BaMn₂O₈ (space group P-3m1) was studied in PET-OMat-S+D3(BJ) (machine-learned potential) (remark: without LO-TO splitting), where its highest-frequency Γ mode without LO–TO splitting equals 976 cm-1.
Within rev-vdW-DF2, anorpiment (diarsenic trisulfide) (under 2 GPa pressure) is found to have a photon energy at which the absorption coefficient reaches 10 μm⁻¹ of 2.139 eV, a reflectance at 589 nm of 37.42 %, a 589 nm refractive index of 4.108, an optical constant k at λ = 589 nm of 0.406, a 193 nm refractive index of 1.465 and an optical constant k at λ = 193 nm of 2.065. In the lab, As2S3 (amorphous) at ambient pressure shows a refractive index of 2.41 (infrared glass).
CO2 (space group P42/mnm) (at 1.5 GPa) was studied in revTPSS, where its calculated E_gap equals 6.99 eV.
Co₂Ir₃Al₄ (space group Pmmm) (fixed Co₂Cu₃Al₄ cell) was studied in PBEsol+DMFT, where its largest lasting magnetic moment of any d shell in the paramagnetic regime equals 1.457 μ_B, its largest unscreened (instantaneous) d-shell local moment equals 1.827 μ_B and its quasiparticle mass renormalization equals 4.407.
Within WC, Sr₂HfPtO₆ (space group Fm-3m) (under 10 GPa pressure) is found to have an atomic volume of 12.3 Å³ per atom.
CsRbAgBi (space group Amm2) was studied in DFT (r2SCAN), where its atomic volume equals 42.4 Å³ per atom.
HfTiO4 (space group Pm) was studied in HSEsol, where its speed of sound (shear waves, polycrystal) equals 3.644 km/s and its elastic Debye temperature θ_D equals 564.1 K.
HgZn4Te5 (space group R3m) was studied in WC, where its average electron effective mass equals 0.05 m_e.
Within r²SCAN+rVV10, VMnSe5 (space group P21/m) is found to have a D(E) averaged from about 0.4 eV below to about 0.4 eV above E_F of 0.284 states/eV per atom, a spin polarization near E_F of 82.73 % and a largest local magnetic moment (spin contribution) of 3.367 μ_B.
Within rev-vdW-DF2, Zr3S3Se2Te (space group Cm) (-4.5% biaxial strain in the (001) plane, other dimensions held) is found to have a D(E) averaged from about 0.2 eV below to about 0.2 eV above E_F of 0.184 states/eV per atom, a strain energy E_s of 40.46 meV per atom and an average in-plane stress (tensile positive) of -6.301 GPa.
Within PET-OMAD-S (machine-learned potential), chalcopyrite-type CuPN₂ is found to have a formation enthalpy of -0.29 eV atom⁻¹.
AgCuAl3 (space group Imm2) was studied in DFT (r2SCAN), where its D(E) averaged from about 0.2 eV below to about 0.2 eV above E_F equals 0.328 states/eV per atom.
BaSrMnZn₂As₂O₂ (space group I4mm) was studied in WC (remark: doubtful: it includes the strain energy of another functional's geometry), where its formation enthalpy equals -1.45 eV atom⁻¹.
C₄H₅N₂O₃P (space group P2₁/c) was studied in DFT-LDA, where its calculated E_gap equals 2.46 eV.
Within PET-OMAD-S (machine-learned potential), AuZn₂Ga (space group P4/mmm) is found to have a wavenumber of the lowest-lying optical phonon at the Brillouin zone centre (negative if imaginary) of 66.70 cm-1.
Within hybrid DFT (HSE06), LaFeCuAl5 (space group Imm2) is found to have a formation enthalpy of -0.24 eV atom⁻¹.
Within DFT (PBEsol), In3Al2Sb3As2 (space group Cm) is found to have an atomic volume of 29.5 Å³ per atom.
Within DFT (r2SCAN), Ba₂MgUO₆ (space group Fm-3m) ((111)-plane biaxial strain: +1%) is found to have an a of 8.429 Å, a ρ_calc of 7.022 g/cm3, a mean NN distance of 2.265 Å, a minimum first-shell coordination distance d_min of Ba of 2.956 Å, a largest Ba–ligand distance in the first coordination shell of 2.996 Å and a strain perpendicular to the (111) plane of -0.645 %. Measurements on unstrained Ba2MgUO6 (Fm-3m) find a = 8.379 Å.
Within DFT (r2SCAN), Ni9AuPb2 (space group P4/mmm) is found to have a ρ_calc of 12.10 g/cm3, a mean NN distance of 2.615 Å, an a of 3.739 Å, a c of 11.19 Å and a Pb-site bond length averaged over the 12 nearest neighbours of 2.660 Å.
Na2InGaTe4 (space group Amm2) was studied in WC (remark: doubtful: it includes the strain energy of another functional's geometry), where its formation enthalpy equals -0.48 eV atom⁻¹.
Within DFT (r2SCAN), MgHg3S4 (space group R3m) is found to have an atomic volume of 25.2 Å³ per atom.
Within DFT (r2SCAN), Ni3In2Bi (space group P6/mmm) (+2.25% biaxial strain in the (0001) plane, other dimensions held) is found to have a mean NN distance of 2.686 Å, a minimum first-shell coordination distance d_min of Bi of 2.713 Å and a largest Bi–ligand distance in the first coordination shell of 2.713 Å.
Pb₄ZnS₅ (space group R-3m) (fixed Pb₄CdS₅ cell) was studied in hybrid DFT (HSE06), where its mean NN distance equals 2.905 Å and its Zn-site bond length averaged over the 6 nearest neighbours equals 2.723 Å.
Within DFT (r2SCAN), Co₄Ni (space group Immm) ((100)-plane biaxial strain: +0.8%) is found to have a largest Co–ligand distance in the first coordination shell of 2.525 Å.
Ag₃Ga₂BiSe₆ (space group C2/m) was studied in vdW-DF (remark: doubtful: it includes the strain energy of another functional's geometry), where its formation enthalpy equals -0.23 eV atom⁻¹.
C₄H₆O₂S₂ (space group P-1) was studied in rVV10, where its atomic volume equals 10.5 Å³ per atom. When C4H6O2S2 (P-1) is measured, the volume is 10.92 Å³/atom (153 K, diffraction).
Within DFT (r2SCAN), LaMnGe (space group P4/nmm) (under uniaxial strain of +2% in the [001] direction) (remark: doubtful: it relaxed to a cell whose proportions differ from the given one's by over 8%) is found to have a D(E) averaged from about 0.2 eV below to about 0.2 eV above E_F of 0.510 states/eV per atom, a spin polarization near E_F of -62.23 %, a largest local magnetic moment (spin contribution) of 4.078 μ_B, a local orbital moment on the most magnetic species of 0.006 μ_B, a strain energy E_s of 1.407 meV per atom and a uniaxial stress (tension positive) of 0.895 GPa. Experimentally, unstrained LaMnGe (P4/nmm) has an ordered moment of 2.41 μB (for Mn, 280 K, neutron powder diffraction).
Pd₃In (space group Pm-3m) (uniaxial ε_[111] = +1.6%, ε_⊥ = 0) was studied in PBEsol+DMFT, where its largest lasting magnetic moment of any d shell in the paramagnetic regime equals 0.032 μ_B, its largest unscreened (instantaneous) d-shell local moment equals 0.672 μ_B and its quasiparticle mass renormalization equals 1.055.
Within PBEsol0, HgMgSeTe (space group R3m) is found to have a calculated E_gap of 1.27 eV.
Within r²SCAN+rVV10, Ni4AgSe8 (space group F-43m) (+2.4% uniaxial strain along [111]) is found to have an atomic volume of 20.0 Å³ per atom.
Within PET-OMat-S (machine-learned potential), Ti₄CrMoPt₂ (space group P4/mmm) (fixed Ti₄CrMoCo₂ cell) is found to have a VRH shear modulus G of 73.04 GPa, a Young's modulus (Voigt–Reuss–Hill average) of 199.8 GPa, a C11 of 374.7 GPa, a C12 of 195.6 GPa, a C13 of 189.0 GPa and a C33 of 375.0 GPa.
Within hybrid DFT (HSE06), Hf2ZrVN4 (space group Pmmm) (at 3 GPa) is found to have a D(E) averaged from about 0.2 eV below to about 0.2 eV above E_F of 0.190 states/eV per atom, a spin polarization near E_F of -16.72 % and a largest local magnetic moment (spin contribution) of 2.076 μ_B.